Simulation summary

Formula; Symmetry; System; Theory; Remark; Result; measured
MgBr₂; P3̄m1, #164; -; LAK; -; ΔEf -1.65 eV atom⁻¹; formation enthalpy = -517 kJ/mol (trigonal)
CsCl-type CsI; Pm3̄m, #221; -; r²SCAN; -; ΔEf -1.78 eV atom⁻¹; formation enthalpy = -346.6 kJ/mol, or -1.796 eV/atom (B2, 298.15 K)
huebnerite MnWO₄; -; -; PBE0; -; high-frequency dielectric constant ε∞ 4.56; electronic permittivity = 5.59 (monoclinic wolframite-type, single crystal, along a, 10 K, polarized infrared reflectivity)
elpasolite Cs₂NaFeCl₆; -; -; r²SCAN; the highest polar mode's; TO phonon wavenumber at the Brillouin zone centre 245 cm-1; -
O'3-NaNiO2; C2/m; -; B3LYP; -; "cell parameter a 5.417 Å; lattice parameter b 2.833 Å; lattice parameter c 5.632 Å; interaxial angle β 111.38 deg"; a = 5.319, b = 2.845, c = 5.583 Å (Rietveld refinement of powder X-ray and neutron diffraction, on the paper's own axes)
YNiAl₂; Cmcm, #63; -; rev-vdW-DF2; -; "cell parameter a 4.035 Å; lattice parameter b 10.230 Å; lattice parameter c 6.845 Å"; -
rhombohedral KIO3; R3m; -; revPBE+D3; -; ΔEf -0.95 eV atom⁻¹; KIO3 (monoclinic): formation enthalpy = -121.5 kcal/mol (298 K)
monoclinic Ga₂O₃; -; -; LAK; -; volume 10.8 Å³/atom; volume = 10.44 Å³/atom (273 K, diffraction)
Ca3Cr2Si3O12; Ia-3d; -; BLYP; -; cell parameter a 12.213 Å; a = 11.999 Å (garnet, 299 K, X-ray diffraction)
rock-salt SrS; -; -; PBE; -; calculated minimum direct band gap 2.98 eV; smallest direct gap = 4.83 eV (NaCl type, single crystal, 2 K, direct gap at X point)
hcp Zn; -; -; OFR2; without LO-TO splitting; highest Γ-point phonon frequency 130 cm-1; highest zone-centre phonon = 4.57 THz (hcp, 80 K, Γ3+ mode)
half-Heusler HfCoSb; F4̄3m, #216; -; optB88-vdW; -; volume 18.5 Å³/atom; -
cubic Laves phase YAl₂; -; -; vdW-DF2; -; cell parameter a 7.939 Å; a = 7.861 Å (Cu2Mg type)
rhombohedral Sb₂Te₃; -; lattice parameters and atomic positions from r2SCAN+rVV10; PBEsol-1/2; -; calculated minimum direct band gap 0.95 eV; -
2-MnP₄; -; -; HSE06; -; calculated band gap 1.59 eV; MnP4 (monoclinic 8-layer (8L), C2/c): band gap = 0.28 eV (single crystal, thermal gap, twice the resistivity activation energy, resistivity vs temperature)
SbSBr; Pnma; on the r2SCAN+rVV10 structure; G₀W₀@r2SCAN, plus r2SCAN's shift by spin-orbit coupling; -; calculated minimum direct band gap 2.73 eV; band gap = 2.22 eV
chalcopyrite CuGaS₂; -; r2SCAN-optimized structure; an optimally tuned hybrid with spin-orbit coupling; -; calculated band gap 2.34 eV; band gap = 2.54 eV (chalcopyrite, single crystal, 10 K, A-exciton series limit, E parallel c, exciton reflectivity spectra)
ZrTe₃O₈; Ia3̄, #206; -; HSE06, corrected for spin-orbit coupling; -; ΔEf -1.61 eV atom⁻¹; -
zinc-blende BAs; -; -; LAK; -; "rigidity modulus μ of the isotropic aggregate 140 GPa; polycrystalline elastic modulus E 313 GPa; isotropic Poisson's ratio 0.115; C11 289 GPa; C12 59.0 GPa; C13 59.0 GPa"; shear modulus = 128 GPa (zincblende, single crystal, averaged), Young's modulus = 388 GPa (cubic, single crystal), Poisson's ratio = 0.22 (cubic), C11 = 285 GPa (zinc blende, single crystal, surface acoustic waves and picosecond ultrasonics), C12 = 79.5 GPa (zinc blende, single crystal, from C11 and literature bulk modulus)
monoclinic CuO; -; -; HSEsol; -; "cell parameter a 4.291 Å; lattice parameter b 3.805 Å; lattice parameter c 5.104 Å; interaxial angle β 94.28 deg"; a = 4.684, b = 3.423, c = 5.129 Å (monoclinic tenorite, 300 K, X-ray diffraction, on the paper's own axes)
NdVO4; I41/amd; -; revPBE; -; NAC-corrected ω_max at Γ 901 cm-1; -
Tl₆SeI₄; P4/mnc, #128; -; HSEsol; -; ΔEf -0.60 eV atom⁻¹; formation enthalpy = -609.7 kJ/mol (298 K, EMF)
chalcopyrite ZnSnP₂; -; -; r2SCAN+D4; -; bulk modulus B0 76 GPa; bulk modulus = 69.4 GPa (chalcopyrite, 298 K)
Co2B; I4/mcm; -; revPBE; -; "cell parameter a 4.976 Å; lattice parameter c 4.298 Å"; a = 5.016, c = 4.22 Å (CuAl2 type, X-ray powder diffraction)
Cr₃Ir; Pm3̄n, #223; -; PBEsol; -; magnetization M 0.00 μ_B/atom; -
Ba₂GdNbO₆ double perovskite; I4/m, #87; -; PBE0; -; calculated band gap 5.35 eV; -
BaV2O6·H2O; P212121; -; optB86b-vdW; -; bulk modulus B0 35 GPa; -
Ir₂S₃; Pbcn, #60; -; r2SCAN+rVV10, corrected for spin-orbit coupling; -; ΔEf -0.51 eV atom⁻¹; formation enthalpy = -234 kJ/mol, or -0.485 eV/atom
B19 TiPd; Pmma; -; r2SCAN-L; -; "cell parameter a 4.588 Å; lattice parameter b 2.792 Å; lattice parameter c 4.887 Å"; a = 4.56 Å (powder, X-ray diffraction, on the paper's own axes)
Co₃O₄; Fd3̄m, #227; -; optB88-vdW; -; "rigidity modulus μ of the isotropic aggregate 82.2 GPa; polycrystalline elastic modulus E 219 GPa; isotropic Poisson's ratio 0.329; C11 304 GPa; C12 166 GPa; C13 166 GPa"; shear modulus = 83.7 GPa (polycrystal, 295 K, resonant ultrasound spectroscopy), Young's modulus = 219 GPa (polycrystal, 295 K, resonant ultrasound spectroscopy), Poisson's ratio = 0.308 (polycrystal, 295 K, resonant ultrasound spectroscopy)
tetragonal BiOCl; P4/nmm; on the r2SCAN+rVV10 structure; QSGW; -; calculated band gap 4.66 eV; band gap = 3.22 eV
orthorhombic Ca₂Ge; -; -; vdW-DF2; -; "cell parameter a 7.810 Å; lattice parameter b 4.894 Å; lattice parameter c 9.130 Å"; a = 7.734, b = 4.834, c = 9.069 Å (diffraction, on the paper's own axes)